Calculated properties

According to GGA-PBEsol, ordered CdSe₀.₂Te₀.₈ (I4̄m2) has a formation energy of -0.41 eV/atom.

At the DFT-LDA level, ordered CdS₀.₅Se₀.₅ (P4/mmm) shows a formation energy of -0.51 eV/atom.

At the GGA-PBEsol level, Zr5Cu3 (P4/mmm) (+0.5% biaxial strain in the (001) plane) shows an optical reflectance for 589 nm light of 58.24 %, a real part of the complex refractive index at 589 nm of 3.056, a k (589 nm) of 3.581, a real part of the complex refractive index at 193 nm of 1.248 and a k (193 nm) of 2.035.

At the HSE level, Fe₃N (P6̄m2) shows a mean density of states in a window of roughly ±0.2 eV centred on E_F of 0.329 states/eV per atom, a spin polarisation of the electronic states near the Fermi level of -66.37 % and a largest atomic spin magnetic moment of 3.051 μ_B. Experimentally, Fe3N (P6322) has an ordered moment of 2 μB (powder, for Fe, SQUID magnetometry).